{"formula": "Mg2Zn5CdO8", "sg": "Pm", "xc": "WC", "volume [Å³ per atom]": 12.4}
{"formula": "rock-salt indium arsenide(0 0 1) surface", "sg": "Fm-3m", "case": "14.1 Å thick film", "xc": "PBEsol+SOC", "near-Fermi-level density of states (DOS, window half-width ≈ 0.2 eV) [states/eV per atom]": 0.589}
{"formula": "Tl2CO(11-20) surface", "sg": "P3m1", "case": "7.7 Å thick film", "xc": "PBE", "ionization potential (IP) [eV]": 5.01}
{"formula": "Pt2CdSn", "sg": "P-6m2", "xc": "LDA", "near-Fermi-level density of states (DOS, window half-width ≈ 0.2 eV) [states/eV per atom]": 0.343, "mean carrier speed at the Fermi energy [10⁵ m/s]": 8.316, "Hill shear modulus [GPa]": 24.12, "VRH Young's modulus [GPa]": 68.56, "single-crystal elastic constant C11 [GPa]": 149.0, "single-crystal elastic constant C12 [GPa]": 142.7}
{"formula": "KNaLa2Sn4O12", "sg": "Pmm2", "xc": "r²SCAN", "remark": "doubtful: it includes the strain energy of another functional's geometry", "E_f [eV/atom]": -2.41}
{"formula": "WMo6(11-20) surface", "sg": "R-3", "case": "11.7 Å thick film", "xc": "r²SCAN", "near-Fermi-level density of states (DOS, window half-width ≈ 0.2 eV) [states/eV per atom]": 0.648}
{"formula": "Al2GeSiO7", "sg": "Cm", "case": "(010) surface, 3.9 Å film", "xc": "PBEsol", "calculated band gap [eV]": 1.20}
{"formula": "Hf2CN", "sg": "Pmmn", "xc": "PET-OMAD-S (machine-learned potential)", "volume [Å³ per atom]": 11.8}
{"formula": "Sc2BiFeO6", "sg": "R3", "case": "neutral missing iron atom, supercell size: 40 atoms, reference: pure elements", "xc": "PBE", "defect formation energy [eV]": 4.09}
{"formula": "HgZnSeTe", "sg": "R3m", "case": "phosphorus-for-tellurium substitution, site fraction 1/7", "xc": "PBEsol", "energy of substitution [eV]": 0.50}
{"formula": "InAlPAs", "sg": "Pmm2", "case": "Sn substituting for Al, 1 in 8", "xc": "r²SCAN", "lattice constant a [Å]": 4.127, "b [Å]": 4.112, "length of lattice vector c [Å]": 5.813, "average bond length at the dopant site (4 nearest neighbors) [Å]": 2.653, "per-atom volume change ΔV/V_0 [%]": 2.128}
{"formula": "TaWCo6", "sg": "P4/mmm", "case": "neutral missing cobalt atom (next to 8 Co and 4 Ta), (001) biaxial strain ε = -3.6%, 32-atom cell, relative to the pure elements", "xc": "PET-OMat-S (machine-learned potential)", "defect formation energy [eV]": 1.23}
{"formula": "ordered AlP0.6Sb0.4", "sg": "Cm", "xc": "PBEsol", "E_f [eV/atom]": -0.34}
{"formula": "In4Se3S", "sg": "P3m1", "case": "Hg substituting for In (site 3 of 4), 1 in 16", "xc": "MACE-MPA-0 (machine-learned potential)", "remark": "doubtful: it includes the strain energy of another functional's geometry", "energy of substitution [eV]": 1.16}
{"formula": "fcc nickel", "xc": "r²SCAN", "near-Fermi-level density of states (DOS, window half-width ≈ 0.4 eV) [states/eV per atom]": 1.154, "spin polarisation near the Fermi level [%]": -76.90, "highest spin magnetic moment among all atomic sites [μ_B]": 0.821, "measured": "ordered moment = 0.62 μB (for Ni, neutron scattering)"}
{"formula": "SnSi2", "sg": "P3m1", "case": "neutral tin-on-silicon antisite (next to 1 Si and 3 Sn), 24-atom simulation cell, Si-rich chemical potentials", "xc": "optB88-vdW", "remark": "doubtful: it includes the strain energy of another functional's geometry", "defect formation energy [eV]": 0.06}